First-principles data

1. AlP [F-43m], cell parameters taken from AlAs: DFT (LDA) static εr 11.4; vs expt.: unstrained AlP (F-43m): static permittivity 9.8 (300 K)
2. Mo2SSe3 [P3m1]: DFT (LDA) directionally averaged hole effective mass (harmonic mean) 0.892 m_e
3. HfSnSe2Te2 [Pm], -1.2% biaxial strain in the (100) plane: r2SCAN+D3(BJ) density of electronic states g(E) within roughly 0.2 eV on either side of the Fermi level 0.168 states/eV per atom, E(ε) − E(0) 2.994 meV atom⁻¹, avg. in-plane stress (+ = tension) -1.356 GPa
4. beta-quartz O2Si, (11-20)-plane biaxial strain: +1.6%: RPBE computed E_gap 5.64 eV; vs expt.: unstrained O2Si (phase not stated): band gap 9.0 eV (300 K)
5. layered perovskite F4K2Ni: AM05 magnetic moment per atom 0.28 Bohr magnetons per atom
6. bcc Mo: CHGNet 0.3.0 (machine-learned potential) mean atomic volume 15.9 Å3/atom; vs expt.: volume 15.58 Å³/atom (diffraction)
7. GaInSeTe [R3m], (0001)-plane biaxial strain: +2.4%: PBE+D3(BJ) lattice parameter a 4.157 angstrom, cell length c 24.41 angstrom, calculated density 5.333 g cm⁻³, average distance from each atom to its closest neighbor 2.663 angstrom, shortest center-to-vertex distance in the Ga coordination polyhedron 2.628 angstrom, longest Ga bond length in the first coordination shell 2.704 angstrom
8. Hf3ZrS8 [P-42m]: AM05 mean atomic volume 19.7 Å3/atom
9. Cd2SeTe [P3m1], +2.25% biaxial strain in the (0001) plane: DFT-PBE lowest ω_opt(Γ) (< 0 if imaginary) 31.56 cm^-1
10. AlAs2Ga2P [P3m1], (11-20)-plane biaxial strain: +0.75%: AM05 directionally averaged hole effective mass (harmonic mean) 0.145 m_e
11. NbPtSe4 [P2/m]: PBE+D3(BJ) density of electronic states g(E) within roughly 0.2 eV on either side of the Fermi level 0.609 states/eV per atom
12. O3PbTi [Pm-3m], cell parameters taken from PbZrO3: SCAN computed E_gap 1.87 eV
13. O6PbSn2Sr [I-42m]: DFT-PBEsol lattice parameter a 5.681 angstrom, cell length c 8.283 angstrom, calculated density 7.805 g cm⁻³, average distance from each atom to its closest neighbor 2.168 angstrom
14. Ge4Ni2PdRu [Pm]: MACE-MPA-0 (machine-learned potential) E_f -0.32 eV atom⁻¹
15. BiO2Pb [P63/mmc]: revPBE (remark: doubtful: it includes the strain energy of another functional's geometry) E_f -0.65 eV atom⁻¹
16. Ti3Nb3Al2C4 [P-3m1]: DFT-PBEsol lattice parameter a 3.083 angstrom, cell length c 18.65 angstrom, calculated density 5.670 g cm⁻³, average distance from each atom to its closest neighbor 2.248 angstrom, shortest center-to-vertex distance in the Ti coordination polyhedron 2.076 angstrom, longest Ti bond length in the first coordination shell 2.180 angstrom
17. SnGe3 [P-3m1], +1.5% biaxial strain in the (0001) plane: GFN1-xTB (tight binding) lowest ω_opt(Γ) (< 0 if imaginary) 31.23 cm^-1
18. MoSSe [P-3m1], (0001)-plane biaxial strain: +2.4%: DFT-HSE06 computed minimum direct band gap 1.897 eV
19. ordered Sn0.2Si0.8C [P3m1], -2% uniaxial deformation along [0001]: DFT-PBEsol mean atomic volume 11.2 Å3/atom
20. W3S5Se, sheet, +1.5% uniaxial strain along a shortest lattice vector: HSE06@PBE computed E_gap 2.21 eV
21. In2TeS [Fmmm]: DFT-PBEsol mean atomic volume 28.0 Å3/atom
22. Cd3SSe2 [P-3m1]: DFT-PBE calculated density 6.479 g cm⁻³, average distance from each atom to its closest neighbor 2.812 angstrom, lattice parameter a 3.990 angstrom, cell length c 9.801 angstrom, mean distance d_avg of the 6 nearest atoms from the Cd site 2.825 angstrom
23. ordered Mg0.5Zn0.5O [P3m1]: DFT-PBEsol effective mass of electrons 0.28 m_e
24. As3Ga2In4N3 [Cm]: DFT-PBEsol density of electronic states g(E) within roughly 0.4 eV on either side of the Fermi level 0.141 states/eV per atom